Computed values

KRuBi2O6 [R3] by hybrid DFT (HSE06) (remark: doubtful) → calculated bandgap 0.61 eV
trigonal Se5Te3W4 [P3m1], -1% (0001) biaxial strain by GW (G₀W₀@PBE) → calculated bandgap 0.61 eV
CdAt2 [R-3m] by TASK → calculated bandgap 2.72 eV
cubic CoN [F-43m], -2% (110) biaxial strain by rSCAN → calculated bandgap 0.00 eV
scheelite-type O4RbRe, +2% (100) biaxial strain by evGW@r²SCAN → calculated bandgap 8.43 eV
orthorhombic AlAs4In5Sb2 [Pmm2], +1.8% shear deformation between [010] and [100] by M11 → calculated bandgap 4.35 eV
In2Al5N6As [R3m] by hybrid DFT (HSE06) → calculated bandgap 0.00 eV
trigonal Mo2Se4Te2V [P3m1], lattice parameters set to NbMo2Se4Te2 values by r²SCAN+rVV10 → calculated bandgap 0.00 eV
C12O12Ru4S4 [I-43m] by GW (G₀W₀@PBE) → calculated bandgap 4.25 eV
SrCuSeF [P4/nmm], on the lattice of SrCuSF by hybrid DFT (HSE06) → calculated bandgap 3.09 eV; vs experimental value: SrCuSeF (P4/nmm): band gap 2.8 eV (film, UV-vis-NIR optical transmission)
cubic KN2V [Fd-3m], lattice parameters set to RbVN2 values by DFT (PBEsol) → calculated bandgap 0.57 eV
triclinic C14H14N4O6 [P-1], under 0.5 GPa pressure by r²SCAN+D3(BJ) → calculated bandgap 2.22 eV
orthorhombic Al2CoGa [Cmcm] by HSE03 → calculated bandgap 0.00 eV
trigonal AsBCaO5 [P3121] by mTASK → calculated bandgap 5.35 eV
triclinic CrRbSe4Sn [P1], P1-type order, 67% pairs of dissimilar atoms by hybrid DFT (HSE06) → calculated bandgap 1.01 eV
rhombohedral AgIn5S7Se [R3m], lattice parameters set to Sc5AgSeS7 values by DFT (r2SCAN) → calculated bandgap 0.59 eV